Simulation summary

Calculations on RuCuAl2 [Cmme] with WC yield an electronic density of states near the Fermi level (within about 0.2 eV) of 0.481 states/eV per atom. With HSE06, we obtain for Fr2ZnF5 [P4/mmm, No. 123] (ε_[110] = -1%, uniaxial) a calculated electronic band gap of 0.0 eV. With GGA-PBEsol, we obtain for BaSrC2O6 [Pm, No. 6] a B0 of 57 GPa. With PET-MAD-S 1.6 (machine-learned potential), we obtain for RbLaF4 [P4/mmm, No. 123] a cell volume per atom of 18 Å³ per atom. Experiment gives RbLaF4 (Pnma) a volume of 16.84 Å³/atom (295 K, diffraction). Calculations on NaS [P-1, No. 2] with r²SCAN yield a lowest zone-center optical phonon frequency (negative if imaginary) of 93.94 1/cm, a mean high-frequency relative permittivity of 3.384 and a static refractive index n(0) averaged over directions of 1.839. Calculations on MgPd5Se [P4/mmm] with r²SCAN yield a formation energy from the elements of -0.4 eV/atom. With GGA-PBEsol, we obtain for InGa2As3 [C2221, No. 20] a formation energy from the elements of -0.3 eV/atom. With r²SCAN, we obtain for Co2Si [Fm-3m, No. 225] an electronic density of states near the Fermi level (within about 0.4 eV) of 1.238 states/eV per atom. Calculations on ScGe2 [Cmcm, No. 63] ((001)-plane biaxial strain: +1%) with r²SCAN yield a cell volume per atom of 19 Å³ per atom. With HSE06, we obtain for FeTaO4 [F222, No. 22] a cell volume per atom of 12 Å³ per atom. Calculations on Sc4PbGe3 [Cm, No. 8] with LDA yield a formation energy from the elements of -0.8 eV/atom. Calculations on Mg3STe2 [Imm2, No. 44] with GGA-PBEsol yield a lowest zone-center optical phonon frequency (negative if imaginary) of 49.99 1/cm.